Calculated properties

tetragonal K₂HgSnSe₄ in I4̄2m, tetragonal was studied in r2SCAN, where its cell volume per atom equals 29.1 Å^3/atom. When K2HgSnSe4 (I-42m) is measured, the volume is 28.27 Å³/atom (diffraction).
cubic Y₃InN in Pm3̄m, cubic was studied in r2SCAN, where its cell volume per atom equals 22.2 Å^3/atom.